formula, symmetry, case, functional, average volume per atom [Å³ per atom], experimental value
Mo₄Pt, R3̄m, -, r²SCAN, 15.6, -
Pt₂Ge, P6₃/mmc, -, r²SCAN, 15.7, -
Tl₂In₂Br₅Cl, P1, -, PBEsol, 34.6, -
LiY₂AuO₂Te₂, P4̄m2, +0.8% uniaxial strain along [100], PBEsol, 19.2, -
InGaAlPAs₂, Cm, -, PBEsol, 23.5, -
hexagonal VB₂, -, -, rSCAN, 7.8, volume = 7.82 Å³/atom (diffraction)
Cs₂WO₂S₂, C2/c, -1.5% biaxial strain in the (001) plane, PET-OMat-S (machine-learned potential), 31.3, -
ordered Mg₀.₂Zn₀.₈O, I4/mmm, +1.5% biaxial strain in the (100) plane, rigid-ion Morse (force field), 9.3, -
KP₃, I4/mcm, -, PBEsol, 29.1, -
Sn₃S₅Te, P3m1, -, vdW-DF3-opt1, 23.9, -
PbS, P2₁/m, at 6 GPa, PBEsol, 24.6, "PbS (Fm-3m) at ambient pressure: volume = 25.91 Å³/atom (150 K, diffraction)"
Sr₃SnSe₄, Pm3̄m, -, LDA, 28.2, -
CuPt₄, I4/m, +1.6% biaxial strain in the (001) plane, LDA, 14.3, -
r-BN, R3m, +2% biaxial strain in the (0001) plane, GFN1-xTB (tight binding), 9.6, unstrained BN (F-43m): volume = 5.91 Å³/atom (diffraction)
Al5PAsSb3, Imm2, at 1 GPa, PBEsol, 25.5, -
Ti₂Al, I4/mmm, -, HSE06, 16.4, -